Calculated properties

| Crystal | Space group | Case | observed | Functional | Result |
|---|---|---|---|---|---|
| InAl$_2$P$_2$As | #156 | - | - | GFN1-xTB (tight binding) | lowest ω$_{opt}$(Γ) (< 0 if imaginary) 40.98 1/cm |
| AlN | - | +1.2% [1$\bar{1}$00] uniaxial strain | unstrained AlN (P63mc): volume = 10.43 Å³/atom (diffraction) | MEAM (force field) | atomic volume 10 A^3/atom |